Simulation summary

At the HSE06+D3 level, C3H2F6O4S2 (P2_1) shows a calculated smallest valence-to-conduction band gap at the same k-point of 7.242 eV. At the DFT-HSE06 level, Al5C3N (P6_3mc) shows a calculated smallest valence-to-conduction band gap at the same k-point of 2.484 eV. At the DFT-r2SCAN level, Pb4CdSe2Te3 (R3m) (on the lattice of Hg4CdSe2Te3) shows a calculated smallest valence-to-conduction band gap at the same k-point of 0.685 eV. At the DFT-r2SCAN level, PbBF5 (Pmn2_1) (constrained to the BaBF5 lattice) shows a calculated smallest valence-to-conduction band gap at the same k-point of 6.053 eV. According to DFT-HSE06, ordered PbZnS1.5Se0.5 (R3m) has a calculated smallest valence-to-conduction band gap at the same k-point of 1.398 eV. According to r2SCAN+D3(BJ), C6H12N4O8Ge (P-1) has a calculated smallest valence-to-conduction band gap at the same k-point of 3.709 eV. According to B3LYP, CoAgCs2Cl6 (P-3m1) has a calculated smallest valence-to-conduction band gap at the same k-point of 2.807 eV. At the r2SCAN0 level, Cd3PbSeTe3 (P3m1) (on the lattice of Cd3HgSeTe3) shows a calculated smallest valence-to-conduction band gap at the same k-point of 2.440 eV. When PbSe0.5Te0.5 (alloy, Fm-3m) is measured, the band gap is 0.3 eV (300 K, optical gap). According to evGW0@PBEsol, Pb2SeTe (Pmn21) has a calculated smallest valence-to-conduction band gap at the same k-point of 0.867 eV. When LiNb3O8 (P21/c) is measured, the band gap is 3.76 eV (powder, diffuse reflectance). According to DFT-HSE06, LiNb3O8 (P21/c) has a calculated smallest valence-to-conduction band gap at the same k-point of 4.672 eV. According to B3PW91, ScSF (P4/nmm) has a calculated smallest valence-to-conduction band gap at the same k-point of 2.075 eV. At the DD-RSH-CAM level, SnAg2CaS4 (I-42m) shows a calculated smallest valence-to-conduction band gap at the same k-point of 2.595 eV. At the DFT-HSE06 level, In5GaP3Sb3 (Pmm2) shows a calculated smallest valence-to-conduction band gap at the same k-point of 0.354 eV and a median optical excitation energy of 4.059 eV. According to GW (G₀W₀@r2SCAN), ordered Zn0.5Hg0.5S0.5Se0.5 (P3m1) (-4.5% (10-10) biaxial strain, out-of-plane dimension fixed) has a calculated smallest valence-to-conduction band gap at the same k-point of 1.416 eV. According to evGW0@PBEsol, Ga2B3N5 (Cm) ((010) biaxial strain, ε = +1.5%) has a calculated smallest valence-to-conduction band gap at the same k-point of 4.936 eV. At the B3PW91 level, HfAl2MgO6 (P-3m1) shows a calculated smallest valence-to-conduction band gap at the same k-point of 4.053 eV and a median optical excitation energy of 12.88 eV. At the mBJ level, AuSr2LiO4 (P4/mmm) (+2% (001) biaxial strain, out-of-plane dimension fixed) shows a calculated smallest valence-to-conduction band gap at the same k-point of 2.650 eV. According to HSE06@PBE, Hf2GeSiO8 (I-4) (+1% biaxial strain in the (001) plane) has a calculated smallest valence-to-conduction band gap at the same k-point of 6.567 eV. According to HSE06@PBE, ordered W0.75Mo0.25O3 (Pmmm) has a calculated smallest valence-to-conduction band gap at the same k-point of 1.973 eV. At the HSEsol level, C3H6N8 (P-1) (external pressure of 1.5 GPa) shows a calculated smallest valence-to-conduction band gap at the same k-point of 5.232 eV. In the lab, unstrained Si3N4 (cubic spinel, Fd-3m) shows a band gap of 4.8 eV (powder, soft X-ray absorption and emission spectroscopy). According to DFT (LDA), γ-Si3N4 (Fd-3m) (uniaxially strained by +0.8% along [110]) has a calculated smallest valence-to-conduction band gap at the same k-point of 3.160 eV. At the DFT-HSE06 level, BaPb3S4 (P4/mmm) shows a calculated smallest valence-to-conduction band gap at the same k-point of 1.344 eV. According to DFT-HSE06, K4Cd4As2BiSb (I4mm) has a calculated smallest valence-to-conduction band gap at the same k-point of 0.557 eV and a reciprocal of the direction-averaged inverse hole effective mass of 0.168 m₀. Experimentally, GaTe0.5Se0.5 (alloy, monoclinic, C2/m) has a band gap of 1.8 eV (nanostructure, photoluminescence). At the HSE06+D3 level, ordered GaTe0.5Se0.5 (P-3m1) shows a calculated smallest valence-to-conduction band gap at the same k-point of 0.983 eV.